DFT results

Crystal	Symmetry	Theory	Result	observed
AgReO4	I41/a	r²SCAN	formation energy from the elements -1.41 eV atom⁻¹	formation enthalpy -736.4 kJ/mol, or -1.272 eV per atom
K2TiS3	C2/c	r²SCAN and r²SCAN+rVV10	highest polar LO phonon frequency 501 1/cm	-